First-principles data

PET-MAD-S 1.6 (machine-learned potential) gives Cl6 K1 Pb2 Tl1 in R3, No. 146 a minimum optical phonon frequency ω_min at the Γ point (imaginary modes negative) of 39.23 cm^-1. PET-MAD-S 1.6 (machine-learned potential) gives P4 W1 in C2/c, No. 15 a Voigt–Reuss–Hill shear modulus of 100.7 GPa, a VRH-averaged elastic modulus E of 243.6 GPa, a ν (Hill average) of 0.209, a longitudinal sound speed in the polycrystalline material of 6.611 km s⁻¹, an isotropic aggregate V_S of 4.008 km s⁻¹ and a θ_D from elastic constants of 520.1 K. r²SCAN+SOC gives HfZrCSe in P63mc a ΔH_f of -1.38 eV per atom. rVV10 gives In5GaSe3S3 in P3m1 (+0.75% biaxial strain in the (0001) plane) an atomic volume of 28.3 Å³ per atom. ωB97X gives Al3 As1 B1 P3 in Pmm2, No. 25 (+1% biaxial strain in the (001) plane) a computed energy band gap of 6.05 eV. vdW-DF3-opt2 gives Pt1 Rh2 V1 in Ama2, No. 40 a ΔH_f of -0.44 eV per atom. HSE predicts that chalcopyrite silver indium disulfide in I-42d, No. 122 (-3% biaxial strain in the (001) plane) has a computed energy band gap of 1.53 eV. Experiment gives unstrained AgInS2 (chalcopyrite, I-42d) a band gap of 1.87 eV (direct). RS-DDH gives Mg1 O2 Zn1 in R-3m, No. 166 (+5.4% shear strain between [0001] and [11-20]) a computed minimum direct band gap of 5.467 eV. As measured, Mg1 O2 Zn1 (alloy, P63mc) has a band gap of 4.5 eV (film). r²SCAN gives As1 Sc1 Se1 in I4/mmm, No. 139 a ΔH_f of -1.37 eV per atom. r²SCAN predicts that Cu4 La1 in I4/mmm, No. 139 has a calculated density of 7.803 g/cm³, an average distance from each atom to its closest neighbor of 2.456 Å, a cell length a of 5.984 Å, a unit cell dimension c of 4.673 Å and an avg. NN distance at the Cu site (9 neighbors) of 2.763 Å. GGA-PBEsol predicts that Al1 As1 Cd1 S1 in R3m, No. 160 (remark: without LO-TO splitting) has a highest optical phonon frequency at Γ of 407 cm^-1. HISS gives Co2 Rh1 Ti1 in I4/mmm, No. 139 (at 4.5 GPa) a density of states within about 0.2 eV of the Fermi energy of 0.680 states/eV per atom and a ⟨v_F⟩ of 3.507 10⁵ m/s. HSE predicts that Ge3 Se1 Te2 in P3m1, No. 156 has a minimum optical phonon frequency ω_min at the Γ point (imaginary modes negative) of 52.88 cm^-1. PET-OMat-S (machine-learned potential) gives Fe3 Ni1 Ti8 in P422, No. 89 a Voigt–Reuss–Hill shear modulus of 12.92 GPa, a VRH-averaged elastic modulus E of 37.54 GPa, an elastic stiffness coefficient c11 of 160.4 GPa, an elastic stiffness coefficient c12 of 157.3 GPa, an elastic stiffness coefficient c13 of 87.05 GPa and an elastic stiffness coefficient c33 of 206.5 GPa. r²SCAN gives Al3 Ga4 N1 Sb6 in R3m, No. 160 a minimum optical phonon frequency ω_min at the Γ point (imaginary modes negative) of -187.0 cm^-1. r²SCAN predicts that B4 Pt1 Ti3 in Pmmm, No. 47 (on the lattice of V3PtB4) has a computed energy band gap of 0.00 eV. r²SCAN predicts that Hg1 Mg1 Te4 Zn2 in Cm, No. 8 has a ΔH_f of -0.57 eV per atom. optB88-vdW predicts that B2 P1 Sb1 in R3m, No. 160 (+1% uniaxial strain along [11-20]) has an atomic volume of 15.2 Å³ per atom. HSE gives Fe1 Mn1 Zn4 in P4/mmm, No. 123 an isotropic aggregate V_S of 2.780 km s⁻¹ and a θ_D from elastic constants of 376.7 K. GGA-PBEsol predicts that Au8 F6 S1 in R-3, No. 148 (remark: without LO-TO splitting) has a highest optical phonon frequency at Γ of 398 cm^-1. r²SCAN predicts that Al1 Hf1 Ta1 in Ima2, No. 46 has an atomic volume of 18.5 Å³ per atom. mBEEF gives kesterite Cu2ZnSnSe4 in I-4 a ΔH_f of -0.40 eV per atom. Experiment gives Cu2ZnSnSe4 (I-4) a formation enthalpy of -391.91 kJ/mol (298 K, calorimetry from elements). MACE-MPA-0 (machine-learned potential) predicts that Sr3CaSn2O8 in Pm has a Voigt–Reuss–Hill shear modulus of 51.03 GPa, a VRH-averaged elastic modulus E of 131.5 GPa, a highest phonon frequency at q = 0 for the cell used in the calculation of 556.0 cm^-1, an enthalpy of mixing ΔH_mix from the Pbam end members Ca2SnO4 and Sr2SnO4 of 6.279 meV/atom, a ν (Hill average) of 0.289 and a longitudinal sound speed in the polycrystalline material of 5.680 km s⁻¹. GGA-PBEsol predicts that B5 N4 P1 in I-4m2, No. 119 has a bulk modulus K of 313 GPa.